{"formula": "Cs2IrO3", "sg": "Immm, orthorhombic", "xc": "a learned potential, on a structure that the potential relaxed and DFT didn't", "volume by a learned potential, on a structure that it relaxed and DFT didn't [Å³ per atom]": 21.10, "formation energy by a learned potential, on a structure that it relaxed and DFT didn't [eV per atom]": -1.199, "energy above rivals by a learned potential, on a structure that it relaxed and DFT didn't [meV per atom]": 65}
{"formula": "KNa2Be3P3", "sg": "C2/m, monoclinic", "xc": "a learned potential, on a structure that the potential relaxed and DFT didn't", "volume by a learned potential, on a structure that it relaxed and DFT didn't [Å³ per atom]": 20.26, "formation energy by a learned potential, on a structure that it relaxed and DFT didn't [eV per atom]": -0.502, "energy above rivals by a learned potential, on a structure that it relaxed and DFT didn't [meV per atom]": 68}
{"formula": "MnRhPb", "sg": "P4/nmm, tetragonal", "xc": "a learned potential, on a structure that the potential relaxed and DFT didn't", "volume by a learned potential, on a structure that it relaxed and DFT didn't [Å³ per atom]": 18.78, "formation energy by a learned potential, on a structure that it relaxed and DFT didn't [eV per atom]": -0.136, "energy above rivals by a learned potential, on a structure that it relaxed and DFT didn't [meV per atom]": 101}
{"formula": "Na8ZrO6", "sg": "R-3, rhombohedral", "xc": "a learned potential, on a structure that the potential relaxed and DFT didn't", "volume by a learned potential, on a structure that it relaxed and DFT didn't [Å³ per atom]": 12.72, "formation energy by a learned potential, on a structure that it relaxed and DFT didn't [eV per atom]": -1.940, "energy above rivals by a learned potential, on a structure that it relaxed and DFT didn't [meV per atom]": 57}
{"formula": "Ba2MnSe3", "sg": "C2221, orthorhombic", "xc": "a learned potential, on a structure that the potential relaxed and DFT didn't", "volume by a learned potential, on a structure that it relaxed and DFT didn't [Å³ per atom]": 30.77, "formation energy by a learned potential, on a structure that it relaxed and DFT didn't [eV per atom]": -1.892, "energy above rivals by a learned potential, on a structure that it relaxed and DFT didn't [meV per atom]": 52, "observed": "Ba2MnSe3 (Pnma): volume = 30.18 Å³/atom (diffraction)"}
{"formula": "Li2AlSn3", "sg": "P2/m", "xc": "a learned potential, on a structure that the potential relaxed and DFT didn't", "volume by a learned potential, on a structure that it relaxed and DFT didn't [Å³ per atom]": 20.80, "formation energy by a learned potential, on a structure that it relaxed and DFT didn't [eV per atom]": -0.159, "energy above rivals by a learned potential, on a structure that it relaxed and DFT didn't [meV per atom]": 79}
{"formula": "Fe3AlO6", "sg": "C2, monoclinic", "xc": "a learned potential, on a structure that the potential relaxed and DFT didn't", "volume by a learned potential, on a structure that it relaxed and DFT didn't [Å³ per atom]": 10.40, "formation energy by a learned potential, on a structure that it relaxed and DFT didn't [eV per atom]": -2.067, "energy above rivals by a learned potential, on a structure that it relaxed and DFT didn't [meV per atom]": 121}
{"formula": "Li2MnSn2O6", "sg": "P21/c", "xc": "a learned potential, on a structure that the potential relaxed and DFT didn't", "volume by a learned potential, on a structure that it relaxed and DFT didn't [Å³ per atom]": 11.39, "formation energy by a learned potential, on a structure that it relaxed and DFT didn't [eV per atom]": -2.080, "energy above rivals by a learned potential, on a structure that it relaxed and DFT didn't [meV per atom]": 35}
{"formula": "Li5BO4", "sg": "P-1, triclinic", "xc": "a learned potential, on a structure that the potential relaxed and DFT didn't", "volume by a learned potential, on a structure that it relaxed and DFT didn't [Å³ per atom]": 7.62, "formation energy by a learned potential, on a structure that it relaxed and DFT didn't [eV per atom]": -2.328, "energy above rivals by a learned potential, on a structure that it relaxed and DFT didn't [meV per atom]": 77}
{"formula": "MgH8SO8", "sg": "P1, triclinic", "xc": "a learned potential, on a structure that the potential relaxed and DFT didn't", "volume by a learned potential, on a structure that it relaxed and DFT didn't [Å³ per atom]": 8.92, "formation energy by a learned potential, on a structure that it relaxed and DFT didn't [eV per atom]": -1.497, "energy above rivals by a learned potential, on a structure that it relaxed and DFT didn't [meV per atom]": 23, "observed": "MgH8SO8 (P21/c): volume = 8.84 Å³/atom (diffraction), formation enthalpy = -2499 kJ/mol (powder, 298.15 K, solution calorimetry in water)"}
{"formula": "LaMnCoSiC", "sg": "C2/m, monoclinic", "xc": "a learned potential, on a structure that the potential relaxed and DFT didn't", "volume by a learned potential, on a structure that it relaxed and DFT didn't [Å³ per atom]": 14.76, "formation energy by a learned potential, on a structure that it relaxed and DFT didn't [eV per atom]": -0.407, "energy above rivals by a learned potential, on a structure that it relaxed and DFT didn't [meV per atom]": 55}
{"formula": "K3FeO4", "sg": "Pmn21, orthorhombic", "xc": "a learned potential, on a structure that the potential relaxed and DFT didn't", "volume by a learned potential, on a structure that it relaxed and DFT didn't [Å³ per atom]": 19.72, "formation energy by a learned potential, on a structure that it relaxed and DFT didn't [eV per atom]": -1.506, "energy above rivals by a learned potential, on a structure that it relaxed and DFT didn't [meV per atom]": 74, "observed": "K3FeO4 (Pnma): volume = 17.15 Å³/atom (diffraction)"}
{"formula": "Li14Si3O13", "sg": "C2, monoclinic", "xc": "a learned potential, on a structure that the potential relaxed and DFT didn't", "volume by a learned potential, on a structure that it relaxed and DFT didn't [Å³ per atom]": 9.09, "formation energy by a learned potential, on a structure that it relaxed and DFT didn't [eV per atom]": -2.577, "energy above rivals by a learned potential, on a structure that it relaxed and DFT didn't [meV per atom]": 46}
{"formula": "Li14N5", "sg": "Pmmm", "xc": "a learned potential, on a structure that the potential relaxed and DFT didn't", "volume by a learned potential, on a structure that it relaxed and DFT didn't [Å³ per atom]": 11.06, "formation energy by a learned potential, on a structure that it relaxed and DFT didn't [eV per atom]": -0.353, "energy above rivals by a learned potential, on a structure that it relaxed and DFT didn't [meV per atom]": 88}
{"formula": "LiGdO2", "sg": "Pca21, orthorhombic", "xc": "a learned potential, on a structure that the potential relaxed and DFT didn't", "volume by a learned potential, on a structure that it relaxed and DFT didn't [Å³ per atom]": 11.26, "formation energy by a learned potential, on a structure that it relaxed and DFT didn't [eV per atom]": -3.101, "energy above rivals by a learned potential, on a structure that it relaxed and DFT didn't [meV per atom]": 64}
{"formula": "Re2NiOs2", "sg": "I4/mmm, tetragonal", "xc": "a learned potential, on a structure that the potential relaxed and DFT didn't", "volume by a learned potential, on a structure that it relaxed and DFT didn't [Å³ per atom]": 13.61, "formation energy by a learned potential, on a structure that it relaxed and DFT didn't [eV per atom]": 0.134, "energy above rivals by a learned potential, on a structure that it relaxed and DFT didn't [meV per atom]": 213}
{"formula": "HgAu2Se2", "sg": "C2/m, monoclinic", "xc": "a learned potential, on a structure that the potential relaxed and DFT didn't", "volume by a learned potential, on a structure that it relaxed and DFT didn't [Å³ per atom]": 24.39, "formation energy by a learned potential, on a structure that it relaxed and DFT didn't [eV per atom]": -0.070, "energy above rivals by a learned potential, on a structure that it relaxed and DFT didn't [meV per atom]": 47}
{"formula": "Sm4Mg14Ni3Cd3", "sg": "Pm, monoclinic", "xc": "a learned potential, on a structure that the potential relaxed and DFT didn't", "volume by a learned potential, on a structure that it relaxed and DFT didn't [Å³ per atom]": 22.25}
{"formula": "Be10Al2C5N2", "sg": "R3m", "xc": "a learned potential, on a structure that the potential relaxed and DFT didn't", "volume by a learned potential, on a structure that it relaxed and DFT didn't [Å³ per atom]": 7.49, "formation energy by a learned potential, on a structure that it relaxed and DFT didn't [eV per atom]": -0.576, "energy above rivals by a learned potential, on a structure that it relaxed and DFT didn't [meV per atom]": 43}
{"formula": "ZrCoCu4", "sg": "F-43m, cubic", "xc": "a learned potential, on a structure that the potential relaxed and DFT didn't", "volume by a learned potential, on a structure that it relaxed and DFT didn't [Å³ per atom]": 13.15, "formation energy by a learned potential, on a structure that it relaxed and DFT didn't [eV per atom]": -0.045, "energy above rivals by a learned potential, on a structure that it relaxed and DFT didn't [meV per atom]": 91}
{"formula": "La2YMnO6", "sg": "P21/c", "xc": "a learned potential, on a structure that the potential relaxed and DFT didn't", "volume by a learned potential, on a structure that it relaxed and DFT didn't [Å³ per atom]": 13.79, "formation energy by a learned potential, on a structure that it relaxed and DFT didn't [eV per atom]": -3.418, "energy above rivals by a learned potential, on a structure that it relaxed and DFT didn't [meV per atom]": 28}
{"formula": "Ca4CrSiN6", "sg": "Cm", "xc": "a learned potential, on a structure that the potential relaxed and DFT didn't", "volume by a learned potential, on a structure that it relaxed and DFT didn't [Å³ per atom]": 14.74, "formation energy by a learned potential, on a structure that it relaxed and DFT didn't [eV per atom]": -0.939, "energy above rivals by a learned potential, on a structure that it relaxed and DFT didn't [meV per atom]": 171}
{"formula": "LiSbSe2", "sg": "R-3m, rhombohedral", "xc": "a learned potential, on a structure that the potential relaxed and DFT didn't", "volume by a learned potential, on a structure that it relaxed and DFT didn't [Å³ per atom]": 22.29, "formation energy by a learned potential, on a structure that it relaxed and DFT didn't [eV per atom]": -0.705, "energy above rivals by a learned potential, on a structure that it relaxed and DFT didn't [meV per atom]": 23}
{"formula": "CsCr2F6", "sg": "P21", "xc": "a learned potential, on a structure that the potential relaxed and DFT didn't", "volume by a learned potential, on a structure that it relaxed and DFT didn't [Å³ per atom]": 17.36, "formation energy by a learned potential, on a structure that it relaxed and DFT didn't [eV per atom]": -2.894, "energy above rivals by a learned potential, on a structure that it relaxed and DFT didn't [meV per atom]": 36}
{"formula": "Sc2P3", "sg": "I-43d", "xc": "a learned potential, on a structure that the potential relaxed and DFT didn't", "volume by a learned potential, on a structure that it relaxed and DFT didn't [Å³ per atom]": 18.25, "formation energy by a learned potential, on a structure that it relaxed and DFT didn't [eV per atom]": -0.899, "energy above rivals by a learned potential, on a structure that it relaxed and DFT didn't [meV per atom]": 409}
{"formula": "NaCoSbO4", "sg": "P21/m, monoclinic", "xc": "a learned potential, on a structure that the potential relaxed and DFT didn't", "volume by a learned potential, on a structure that it relaxed and DFT didn't [Å³ per atom]": 12.41, "formation energy by a learned potential, on a structure that it relaxed and DFT didn't [eV per atom]": -1.585, "energy above rivals by a learned potential, on a structure that it relaxed and DFT didn't [meV per atom]": 127}
{"formula": "NbMo2C2", "sg": "Pbcn, orthorhombic", "xc": "a learned potential, on a structure that the potential relaxed and DFT didn't", "volume by a learned potential, on a structure that it relaxed and DFT didn't [Å³ per atom]": 11.84, "formation energy by a learned potential, on a structure that it relaxed and DFT didn't [eV per atom]": -0.328, "energy above rivals by a learned potential, on a structure that it relaxed and DFT didn't [meV per atom]": 36}
{"formula": "TaV2C2", "sg": "Pbcn, orthorhombic", "xc": "a learned potential, on a structure that the potential relaxed and DFT didn't", "volume by a learned potential, on a structure that it relaxed and DFT didn't [Å³ per atom]": 11.17, "formation energy by a learned potential, on a structure that it relaxed and DFT didn't [eV per atom]": -0.566, "energy above rivals by a learned potential, on a structure that it relaxed and DFT didn't [meV per atom]": 48}
{"formula": "TlAl2TeBr5", "sg": "P1, triclinic", "xc": "a learned potential, on a structure that the potential relaxed and DFT didn't", "volume by a learned potential, on a structure that it relaxed and DFT didn't [Å³ per atom]": 33.02, "formation energy by a learned potential, on a structure that it relaxed and DFT didn't [eV per atom]": -1.102, "energy above rivals by a learned potential, on a structure that it relaxed and DFT didn't [meV per atom]": 25}
{"formula": "Ce3W9O28", "sg": "I4mm, tetragonal", "xc": "a learned potential, on a structure that the potential relaxed and DFT didn't", "volume by a learned potential, on a structure that it relaxed and DFT didn't [Å³ per atom]": 13.08, "formation energy by a learned potential, on a structure that it relaxed and DFT didn't [eV per atom]": -2.487, "energy above rivals by a learned potential, on a structure that it relaxed and DFT didn't [meV per atom]": 69}
{"formula": "K2LiWO3F3", "sg": "R3m, rhombohedral", "xc": "a learned potential, on a structure that the potential relaxed and DFT didn't", "volume by a learned potential, on a structure that it relaxed and DFT didn't [Å³ per atom]": 13.15, "formation energy by a learned potential, on a structure that it relaxed and DFT didn't [eV per atom]": -2.758, "energy above rivals by a learned potential, on a structure that it relaxed and DFT didn't [meV per atom]": -7}
{"formula": "MgNb2N4", "sg": "Cm, monoclinic", "xc": "a learned potential, on a structure that the potential relaxed and DFT didn't", "volume by a learned potential, on a structure that it relaxed and DFT didn't [Å³ per atom]": 11.64, "formation energy by a learned potential, on a structure that it relaxed and DFT didn't [eV per atom]": -0.850, "energy above rivals by a learned potential, on a structure that it relaxed and DFT didn't [meV per atom]": 196}